{"formula": "MnP-type NiSi", "xc": "OFR2", "elastic modulus C33 [GPa]": 253, "elastic modulus C44 [GPa]": 116, "elastic modulus C66 [GPa]": 137}
{"formula": "rock-salt AgBr", "sg": "Fm-3m", "xc": "AM05", "elastic modulus C33 [GPa]": 66.0, "elastic modulus C44 [GPa]": 7.3, "elastic modulus C66 [GPa]": 7.3, "measured": "C44 7.25 GPa (single crystal)"}
{"formula": "PrRu4P12", "sg": "Im-3", "xc": "rVV10", "elastic modulus C33 [GPa]": 274, "elastic modulus C44 [GPa]": 98.1, "elastic modulus C66 [GPa]": 98.1}
{"formula": "LaPdBi", "sg": "F-43m", "xc": "r²SCAN", "elastic modulus C33 [GPa]": 134, "elastic modulus C44 [GPa]": 29.9, "elastic modulus C66 [GPa]": 29.9}
{"formula": "LiGaO2", "sg": "Pna21", "xc": "vdW-DF3-opt2", "elastic modulus C33 [GPa]": 158, "elastic modulus C44 [GPa]": 48.6, "elastic modulus C66 [GPa]": 50.3}
{"formula": "AlCV2 MAX phase", "xc": "vdW-DF-cx", "elastic modulus C33 [GPa]": 336, "elastic modulus C44 [GPa]": 156, "elastic modulus C66 [GPa]": 137}
{"formula": "YBCO (Ba2YCu3O7)", "xc": "PBE+D3", "elastic modulus C33 [GPa]": 159, "elastic modulus C44 [GPa]": 52.3, "elastic modulus C66 [GPa]": 86.6}
{"formula": "åkermanite (Ca2MgO7Si2)", "xc": "HSE06+D3", "elastic modulus C33 [GPa]": 171, "elastic modulus C44 [GPa]": 30.6, "elastic modulus C66 [GPa]": 64.8, "measured": "C33 151 GPa (295 K, piezoelectric resonance), C44 30 GPa (295 K, piezoelectric resonance), C66 54 GPa (295 K, piezoelectric resonance)"}